Computed values

Experimentally, unstrained TiPd3 (Pm-3m) has a volume of 13.94 Å³/atom (diffraction).
Task: estimate the OFR2 result for L12 TiPd₃ (uniaxial [111] strain of -1.5%).
Answer: average volume per atom 14.4 Å3/atom

Task: estimate the PET-OMat-S (machine-learned potential) result for GaAl₃Bi₄ [P4̄m2, tetragonal].
Answer: average volume per atom 33.7 Å3/atom

Task: estimate the PET-OMat-S (machine-learned potential) result for MoTi₅N₆ [P4/mmm, tetragonal].
Answer: lowest ω_opt(Γ) (< 0 if imaginary) -107.0 1/cm

Q: What does HSE06 give for MgGaAl [Imma, orthorhombic]?
A: The average volume per atom is 18.6 Å3/atom.

Task: estimate the MACE-MPA-0 (machine-learned potential) result for LuSc₃O₆ [R3, rhombohedral].
Answer: lowest ω_opt(Γ) (< 0 if imaginary) 152.8 1/cm

Q: What does r2SCAN give for TlPbGaF₆ [P3, trigonal]?
A: The formation enthalpy is -2.59 eV atom⁻¹.

Q: What does r2SCAN give for PdCu₄ [I4/m, tetragonal] (uniaxial [001] strain of +1.5%)?
A: The lowest ω_opt(Γ) (< 0 if imaginary) is 144.6 1/cm.

Q: What does HSE06 give for TaTiNb₄Si₄ [P4/m, tetragonal]?
A: The compression modulus is 208 GPa.

Task: estimate the PBEsol result for Ag₂In₂SSe₃ [C2, monoclinic].
Answer: Voigt–Reuss–Hill shear modulus 14.69 GPa, aggregate Young's modulus Y (VRH) 40.34 GPa, Poisson's ratio (Voigt–Reuss–Hill average) 0.373, longitudinal acoustic velocity (polycrystalline average) 3.591 km s⁻¹, transverse elastic wave velocity in the polycrystal 1.615 km s⁻¹ and θD from the mean sound velocity 182.3 K

Q: What does PET-OMat-S (machine-learned potential) give for RuCu7 [Fm-3m]?
A: The compression modulus is 154 GPa.

Task: estimate the HSE06 result for Al₃AsSb₂ [P3m1, trigonal] (-2.4% biaxial strain in (0001), no Poisson relaxation).
Answer: computed lowest direct bandgap 1.277 eV

Task: estimate the HSE06 result for BeCu₂SiS₄ [I4̄2m, tetragonal].
Answer: computed VBM–CBM gap 2.77 eV

Task: estimate the GFN1-xTB (tight binding) result for Al₅P₃As₂ [C2, monoclinic].
Answer: θD from the mean sound velocity 411.3 K

Task: estimate the r2SCAN+D3(BJ)-ATM result for CuAu-ordered InGaP₂.
Answer: average volume per atom 22.7 Å3/atom

Q: What does HISS give for SrPt₃Al₂ [P6/mmm, hexagonal] (remark: without LO-TO splitting)?
A: The ω_max(Γ) is 381 1/cm.

Task: estimate the vdW-DF2 result for YAuSi [P6₃mc, hexagonal].
Answer: mean density of states in a window of roughly ±0.2 eV centred on EF 0.431 states/eV per atom

Q: What does r2SCAN give for TiSiC2 [P63mc]?
A: The average volume per atom is 11.7 Å3/atom.

Task: estimate the PBEsol result for Zr₂NbMoC₃ [R3m, rhombohedral].
Answer: elastic modulus C33 412.4 GPa, elastic modulus C44 36.79 GPa, Poisson's ratio (Voigt–Reuss–Hill average) 0.357, longitudinal acoustic velocity (polycrystalline average) 6.617 km s⁻¹, transverse elastic wave velocity in the polycrystal 3.118 km s⁻¹ and θD from the mean sound velocity 446.5 K

Q: What does PBEsol give for In₂AlBAs₄ [Amm2, orthorhombic] (+1.5% (001) biaxial strain)?
A: The lowest ω_opt(Γ) (< 0 if imaginary) is 44.05 1/cm.

Task: estimate the PBEsol+DMFT result for VWSe₂Te₂ [P6̄m2, hexagonal].
Answer: highest long-lived on-site d-electron moment in the paramagnetic (PM) phase 0.865 μB, largest instantaneous d-electron local moment 2.054 μB and quasiparticle mass enhancement 1/Z 1.790

Task: estimate the BEEF-vdW result for V3Al [Pm-3n] (remark: doubtful).
Answer: average volume per atom 13.9 Å3/atom

Q: What does HSE06 give for NaCa₂AsO [P4/mmm, tetragonal]?
A: The crystallographic density Dx is 3.302 g/cc, the mean nearest-neighbour (NN) spacing is 2.473 Å, the unit-cell parameter a is 4.680 Å, the c-axis length is 4.455 Å and the mean As-site bond distance (CN = 12) is 3.257 Å.

Q: What does PBEsol give for SrCaBeP₂ [Cmc2₁, orthorhombic]?
A: The transverse elastic wave velocity in the polycrystal is 3.432 km s⁻¹ and the θD from the mean sound velocity is 409.7 K.

Task: estimate the HSE06 result for LuTiSn [P4/nmm].
Answer: computed VBM–CBM gap 0.00 eV